Q: What does rev-vdW-DF2 give for CoNiI4 in C2/m (+1% biaxial strain in the (100) plane)?
A: The longest distance from Co to its first shell of neighbours is 2.683 Å and the strain normal to the (100) plane is -0.557 %.

Task: estimate the PBE result for rhombohedral BaTiO3 in R3m (+2% biaxial strain in the (0001) plane).
Answer: volume 14.0 Å³ per atom
Experimentally, unstrained BaTiO3 (R3m) has a volume of 12.85 Å³/atom (diffraction).

Q: What does optB88-vdW give for InSc$_4$N$_5$ in I4/m?
A: The mean electron mass is 0.55 electron masses.

Q: What does PET-OMAD-S (machine-learned potential) give for Ba2InNbO6 in P4/mmm?
A: The bulk modulus is 142 GPa.

Task: estimate the r²SCAN result for NiMgKF$_6$ in Imma.
Answer: net moment 0.00 μB per atom

Task: estimate the MACE-MPA-0 (machine-learned potential) result for Al$_3$Ga$_2$P$_3$As$_2$ in R3m (under uniaxial strain of +1.5% in the [0001] direction).
Answer: energy relative to the unstrained cell 2.028 meV/atom and uniaxial stress, positive in tension 1.992 GPa

Task: estimate the PBE result for ZrHfCN in P4/mmm.
Answer: lowest optical phonon at the zone centre (negative if imaginary) 183.5 cm⁻¹

Q: What does PBE give for SnTiCa$_2$O$_6$ in P4/mmm?
A: The density is 4.521 g/cm³, the mean distance to the nearest neighbour is 2.113 Å, the lattice constant a is 3.985 Å, the lattice constant c is 7.928 Å and the mean distance from the Ca site to its 12 nearest neighbours is 2.814 Å.

Task: estimate the PBE+D3(BJ) result for WMoS2Te2 in P-6m2 (remark: doubtful).
Answer: shear modulus (Hill average) 38.30 GPa, Young's modulus (Hill average) 94.14 GPa, elastic constant C11 161.3 GPa, elastic constant C12 68.57 GPa, elastic constant C13 13.88 GPa and elastic constant C33 71.63 GPa

Q: What does rev-vdW-DF2 give for Al$_2$NP in P-6m2?
A: The energy of formation is -0.05 eV per atom.

Task: estimate the MACE-MPA-0 (machine-learned potential) result for Ni$_2$TiBaSb$_2$ in R3m (under uniaxial strain of -1% in the [0001] direction).
Answer: energy relative to the unstrained cell 0.619 meV/atom and uniaxial stress, positive in tension -0.853 GPa

Task: estimate the SevenNet-l3i5 (machine-learned potential) result for ZnCdH$_4$ in Cmmm.
Answer: volume 10.2 Å³ per atom

Q: What does r²SCAN give for Hg$_2$SeTe in P3m1?
A: The lowest optical phonon at the zone centre (negative if imaginary) is 16.38 cm⁻¹.

Task: estimate the LDA result for MoVS$_3$Se in P3m1.
Answer: net moment 0.00 μB per atom

Q: What does PBE+D3(BJ) give for lithium hydroxide (LiOH) in P4/nmm ((001) biaxial strain, ε = +2%) (remark: without LO-TO splitting)?
A: The top optical phonon is 3773 cm⁻¹.
In experiments on unstrained LiOH (P4/nmm), the highest zone-centre phonon is 3678 cm⁻¹ (powder, infrared absorption).

Task: estimate the PBE result for cubic double perovskite WCdSr$_2$O$_6$ in Fm-3m (at 2 gigapascals).
Answer: volume 14.2 Å³ per atom

Task: estimate the GFN1-xTB (tight binding) result for Sn2Ge5Si5 in Pm.
Answer: volume 24.5 Å³ per atom

Task: estimate the PBE result for Ge3Si7 in Cm.
Answer: hole mass (harmonic mean over directions) 0.172 m_e

Task: estimate the r²SCAN result for Si$_3$C$_5$ in P-43m.
Answer: volume 9.2 Å³ per atom

Q: What does AM05 give for WGeSi in Amm2 (under uniaxial strain of +2% in the [010] direction)?
A: The theoretical band gap is 0.00 eV.

Q: What does PBEsol give for NbTaC in P2/m?
A: The density of states within about 0.4 eV of the Fermi level is 0.397 states/eV per atom.

Task: estimate the PBEsol result for AlYN$_2$ in P-6m2.
Answer: elastic constant C13 84.56 GPa, elastic constant C33 298.1 GPa, elastic constant C44 118.1 GPa and Poisson's ratio (Hill average) 0.344

Q: What does PET-OMat-S (machine-learned potential) give for SnZn$_2$Li$_6$Ni$_6$Ge in Fmm2?
A: The lowest optical phonon at the zone centre (negative if imaginary) is 92.39 cm⁻¹.

Task: estimate the r²SCAN result for a 2D sheet of molybdenum ditelluride (MoTe$_2$).
Answer: work function 4.69 eV

Q: What does PBE give for magnesite (magnesium carbonate) (under uniaxial strain of +2.4% in the [11-20] direction)?
A: The volume is 9.7 Å³ per atom.
When unstrained MgCO3 (R-3c) is measured, the volume is 9.31 Å³/atom (diffraction).

Task: estimate the LDA result for AlB3N3P in Pmm2 (at 3 GPa).
Answer: mean electron mass 0.37 electron masses

Q: What does MACE-MPA-0 (machine-learned potential) give for Co$_4$GeSi$_3$ in R3 (under uniaxial strain of +1% in the [1-100] direction)?
A: The energy relative to the unstrained cell is 1.033 meV/atom and the uniaxial stress, positive in tension is 2.957 GPa.

Task: estimate the r²SCAN+SOC result for cesium lithium yttrium chloride (Cs$_2$LiYCl$_6$) in P4/mmm (P4/mmm configuration, 67% heteroatomic pairs) (remark: doubtful: it includes the strain energy of another functional's geometry).
Answer: energy relative to the Fm-3m order 43.54 meV/atom

Q: What does r²SCAN+D3(BJ) give for As$_4$SeO in Pc?
A: The volume is 20.3 Å³ per atom.

Q: What does PBEsol give for Sn$_3$Na in Pm-3m (uniaxial ε_[001] = +2.4%, ε$_⊥$ = 0) (remark: doubtful)?
A: The mean Fermi velocity is 6.903 10⁵ m/s.

Q: What does PBEsol give for In$_2$Sc$_2$YN$_5$ in Imm2 (remark: without LO-TO splitting)?
A: The top optical phonon is 594 cm⁻¹.

Q: What does GFN1-xTB (tight binding) give for SiGe in Imm2 ((001) biaxial strain, ε = -1%)?
A: The volume is 22.8 Å³ per atom.